rock-salt HfN [Fm-3m] / PBE / cell volume per atom 11.7 A^3/atom [measured: volume 11.53 Å³/atom (diffraction)]
Pb2SSe, sheet, ε_biax = +2% in plane / HSE06 / theoretical band gap 1.95 eV
Ba2Mn2As2O [P63/mmc] / r²SCAN (remark: not the ground state) / DOS within ~0.4 eV of EF 0.069 states/eV per atom / spin polarization near the Fermi level -8.52 % / maximum site-projected spin moment 3.876 μB
bcc elemental magnesium / MACE-MPA-0 (machine-learned potential) / cell volume per atom 22.7 A^3/atom [measured: Mg (P63/mmc): volume 23.79 Å³/atom (diffraction)]
rhombohedral GaAl6N7 [R3m], (0001) plane strained biaxially by +1.5% / PBEsol / theoretical band gap 2.84 eV
ZnO [P42/mnm] / HSE06+D3(BJ) / theoretical band gap 2.51 eV [measured: ZnO (adamantine, P63mc): band gap 3.3 eV (300 K)]
tetragonal Hf3SnO8 [P-4m2] / MACE-MPA-0 (machine-learned potential) / cell volume per atom 11.4 A^3/atom
monoclinic lutetium(III) phosphate [P21/c] / PBE / theoretical band gap 5.83 eV [measured: LuPO4 (I41/amd): band gap 8.3 eV]
rhombohedral BaHfPBi [R3m] / PET-MAD-S 1.6 (machine-learned potential) / formation energy -1.00 eV/atom
B2CoNi [P4/mmm] / MACE-MPA-0 (machine-learned potential) / arithmetic mean of the Voigt and Reuss shear moduli 133.0 GPa / VRH-averaged elastic modulus E 355.7 GPa / c11 531.9 GPa / c12 274.7 GPa / c13 281.4 GPa / c33 536.6 GPa
spinel Sn3N4 [Fd-3m] / PBEsol+D3(BJ) / theoretical band gap 0.30 eV [measured: band gap 1.55 eV (γ, spinel)]
AuZn3 [R-3m] / PBE (remark: without LO-TO splitting) / highest Γ-point phonon frequency 205 cm-1
monoclinic K2SnGeO4 [C2] / SevenNet-0 (machine-learned potential) / formation energy -1.63 eV/atom
β-trisilicon tetranitride [P63/m], uniaxially strained by -1.2% along [1-100] / PET-OMat-S (machine-learned potential) / strain-induced change in total energy 1.560 meV/atom / uniaxial stress σ (positive in tension) -3.815 GPa
A15 Mo3Os [Pm-3n], (001) plane strained biaxially by -1.2% / PET-OMat-S (machine-learned potential) / strain-induced change in total energy 7.165 meV/atom / average in-plane stress (σxx + σyy)/2 (tensile > 0) -6.452 GPa
cubic BaTiO3 [Pm-3m] / PBE / effective mass of electrons 0.61 m_e [measured: BaTiO3 (P4mm): electron mass 6.5 m_e]
orthorhombic Ba5In4S7Te4 [Imm2], (001) plane strained biaxially by +1% / PBEsol / cell parameter a 4.401 Å / unit cell dimension b 39.09 Å / cell length c 7.233 Å / mass per unit volume 5.019 g/cc / average nearest-neighbor distance 2.703 Å / smallest first-neighbour distance of indium 2.433 Å [measured: Ba5In4S7Te4 (Imm2): a = 4.376, b = 39.11, c = 7.345 Å (293 K, diffraction, on the paper's own axes)]
VSSe, sheet, ε_biax = +0.5% in plane / PW91 / maximum site-projected spin moment 0.900 μB
As2Se3 [C2/m] / SevenNet-l3i5+D3(BJ) (machine-learned potential) / lowest zone-centre optic mode frequency (negative when imaginary) 55.02 cm-1
tetragonal Na2Ti2Sb2O [I4/mmm], (110) plane strained biaxially by +2.4% / PBE / DOS within ~0.2 eV of EF 0.508 states/eV per atom / spin polarization near the Fermi level -3.25 % / maximum site-projected spin moment 0.159 μB / strain-induced change in total energy 5.084 meV/atom / average in-plane stress (σxx + σyy)/2 (tensile > 0) 1.789 GPa
AgCu3Co2Sn2 [Amm2] / PBE / mass per unit volume 9.238 g/cc / average nearest-neighbor distance 2.630 Å / cell parameter a 4.362 Å / unit cell dimension b 5.722 Å / cell length c 9.417 Å / mean Co-site bond distance (CN = 12) 2.736 Å
Si2N2O [Cmc21] / PET-OMat-S (machine-learned potential) / cell volume per atom 12.2 A^3/atom [measured: volume 11.70 Å³/atom (diffraction)]
graphite (C) [P63/mmc] / vdW-DF / cell volume per atom 9.3 A^3/atom [measured: volume 8.82 Å³/atom (diffraction)]
monoclinic Sc5In2N7 [C2/m], -2.25% equibiaxial strain in (001), other strain components zero / PBEsol / strain-induced change in total energy 20.10 meV/atom / average in-plane stress (σxx + σyy)/2 (tensile > 0) -12.64 GPa